HSE12s gives In3SbSe2 (Immm, No. 71) (at 0.5 GPa) (remark: without LO-TO splitting) a top optical phonon of 165 cm-1.
PET-OMAD-S (machine-learned potential) gives MgPb3Sn2Te6 (P3m1, No. 156) (remark: without LO-TO splitting) a top optical phonon of 201 cm-1.
DFT-HSE06 predicts that Fr4AgBr3 (Cmmm, No. 65) (remark: without LO-TO splitting) has a top optical phonon of 73 cm-1.
DFT-PBEsol predicts that RuTiCN (Amm2, No. 38) (remark: without LO-TO splitting) has a top optical phonon of 672 cm-1.
DFT-r2SCAN predicts that Fe2PtPd (P4/mmm, No. 123) (remark: without LO-TO splitting) has a top optical phonon of 245 cm-1.
DFT-PBEsol predicts that TiMo2CN2 (Cm) (remark: without LO-TO splitting) has a top optical phonon of 696 cm-1.
DFT-r2SCAN gives TiPtSi (P6_3mc, No. 186) (remark: without LO-TO splitting) a top optical phonon of 339 cm-1.
rVV10 predicts that WReS3Te (P3m1, No. 156) (+3.38% shear strain between [0001] and [1-100]) (remark: without LO-TO splitting) has a top optical phonon of 405 cm-1.
DFT-r2SCAN gives Ti5Ta (P-1) (remark: without LO-TO splitting) a top optical phonon of 227 cm-1.
Measurements on PtTe (R-3m) find a highest zone-centre phonon of 185.1 cm⁻¹ (film, Raman). rVV10 predicts that PtTe (R-3m, No. 166) (-0.8% biaxial strain in the (0001) plane) (remark: without LO-TO splitting) has a top optical phonon of 162 cm-1.
rVV10 gives ZrMoS4 (Pmmn, No. 59) (+1.2% uniaxial strain along [100]) (remark: without LO-TO splitting) a top optical phonon of 367 cm-1.
PET-OMAD-S (machine-learned potential) predicts that Na3SbSe4 (I-42m) (remark: without LO-TO splitting) has a top optical phonon of 248 cm-1.
DFT-r2SCAN gives MgSc2Se2Te2 (P1, No. 1) (on the lattice of MgGa2Se2Te2) (remark: without LO-TO splitting) a top optical phonon of 315 cm-1.
DFT-PBEsol predicts that Al2BPAs2 (P3m1, No. 156) (remark: without LO-TO splitting) has a top optical phonon of 645 cm-1.
r²SCAN+rVV10 gives SnIn4Se7 (P-3m1, No. 164) (remark: without LO-TO splitting) a top optical phonon of 203 cm-1.
PET-OMat-S (machine-learned potential) gives LaNi2Ga (P6_3/mmc, No. 194) (remark: without LO-TO splitting) a top optical phonon of 234 cm-1.
DFT-r2SCAN gives PbGe4S2Se3 (R3m, No. 160) (remark: without LO-TO splitting) a top optical phonon of 257 cm-1.
DFT-r2SCAN predicts that La6BiO12 (R-3) (remark: without LO-TO splitting) has a top optical phonon of 556 cm-1.
DFT-HSE06 predicts that MgCd2Zn3Te6 (P3m1, No. 156) (remark: without LO-TO splitting) has a top optical phonon of 278 cm-1.
DFT-PBEsol gives TiWVC3 (P3m1) (+0.5% biaxial strain in the (10-10) plane) (remark: without LO-TO splitting) a top optical phonon of 681 cm-1.
SevenNet-0 (machine-learned potential) predicts that YCd2SbO6 (R3, No. 146) (on the lattice of YCd2BiO6) (remark: without LO-TO splitting) has a top optical phonon of 595 cm-1.
PBEsol+D3(BJ) predicts that Be6S5O (P31m) (+1.6% biaxial strain in the (0001) plane) (remark: without LO-TO splitting) has a top optical phonon of 686 cm-1.
SevenNet-l3i5 (machine-learned potential) predicts that Fe2RuZn3 (P4/mmm) (on the lattice of Fe2RuAl3) (remark: without LO-TO splitting) has a top optical phonon of 282 cm-1.
DFT-r2SCAN gives HfCrSi2C4 (P3m1, No. 156) (remark: without LO-TO splitting) a top optical phonon of 798 cm-1.
optB88-vdW gives GaAlIn2SbAs3 (Pmm2, No. 25) (remark: without LO-TO splitting) a top optical phonon of 319 cm-1.
MACE-MPA-0 (machine-learned potential) predicts that AlB2-type CrB2 (+0.75% biaxial strain in the (11-20) plane) (remark: without LO-TO splitting) has a top optical phonon of 913 cm-1.
DFT-r2SCAN predicts that CrAl3 (I4/mmm) (remark: not the ground state; without LO-TO splitting) has a top optical phonon of 367 cm-1.
PET-OMAD-S (machine-learned potential) gives Ru2Ge (P-62m, No. 189) (remark: without LO-TO splitting) a top optical phonon of 325 cm-1.
DFT-r2SCAN gives TiCoSi (P-62m, No. 189) (+2.4% uniaxial strain along [11-20]) (remark: without LO-TO splitting) a top optical phonon of 450 cm-1.
DFT-HSE06 gives TiIrRhIn (I-4m2, No. 119) (+1% biaxial strain in the (001) plane, other dimensions held) (remark: without LO-TO splitting) a top optical phonon of 236 cm-1.
DFT-PBEsol predicts that Sr2Zn3Al4Si (P-4m2, No. 115) (remark: without LO-TO splitting) has a top optical phonon of 334 cm-1.
PET-OMat-S+D3(BJ) (machine-learned potential) predicts that NaAlSe2 (C2/c, No. 15) (+1.6% biaxial strain in the (001) plane, other dimensions held) (remark: doubtful: it relaxed to a cell whose proportions differ from the given one's by over 8%; without LO-TO splitting) has a top optical phonon of 405 cm-1.